Formula; Space group; Case; Theory; Result; measured
In3TeSeS; -; sheet; r2SCAN; electron affinity 4.2 eV; -
monoclinic ordered Sn0.25Si0.75O2; C2; -; PBE; "shortest distance from O to its first shell of neighbours 1.623 Å; longest distance from O to its first shell of neighbours 1.641 Å"; -
rhombohedral Cu2SbFe3O8; R-3m; -; PBE+U; formation energy -1.5 eV per atom; -
CsSnIBr2; P4/mmm; -; B3LYP; computed band gap 1.5 eV; CsSnIBr2 (alloy, Pm-3m): band gap = 1.65 eV (optical absorption onset)